* HgCr2Se4 (Fd-3m): optB86b-vdW average volume per atom 23 Å^3/atom
* orthorhombic CoP (cobalt monophosphide) (Pnma): RPBE average volume per atom 12 Å^3/atom; vs expt.: volume = 11.66 Å³/atom (diffraction)
* antifluorite Mg2Sn (Fm-3m): vdW-DF2 average volume per atom 28 Å^3/atom; vs expt.: volume = 25.80 Å³/atom (diffraction)
* BaSrTi2O6 (Fm-3m): HSE06+D3 average volume per atom 12 Å^3/atom
* CsCl-type AgSc: RPBE average volume per atom 21 Å^3/atom; vs expt.: volume = 19.86 Å³/atom (diffraction)
* C40 CrSi2 (P6222): DFT (r2SCAN) average volume per atom 12 Å^3/atom; vs expt.: volume = 12.02 Å³/atom (diffraction)
* monoclinic LaSbS₂Br₂ (P2₁/c): MS2 average volume per atom 29 Å^3/atom; vs expt.: volume = 28.48 Å³/atom (diffraction)
* B3 beryllium telluride: r²SCAN, at 300 K with vibrations average volume per atom 23 Å^3/atom
* trigonal Pd₃P₂S₈ (palladium thiophosphate) (P3̄m1): MS2 average volume per atom 24 Å^3/atom; vs expt.: volume = 22.54 Å³/atom (diffraction)
* body-centered cubic sodium: DFT (PBEsol) average volume per atom 36 Å^3/atom; vs expt.: volume = 37.71 Å³/atom (5 K, diffraction)
* K2Ca(CO3)2 (R-3m): DFT (r2SCAN) average volume per atom 14 Å^3/atom; vs expt.: volume = 13.76 Å³/atom (diffraction)
* monoclinic V₆O₁₃ (hexavanadium tridecaoxide) (C2/m): revPBE+D3 average volume per atom 11 Å^3/atom; vs expt.: volume = 11.49 Å³/atom (diffraction)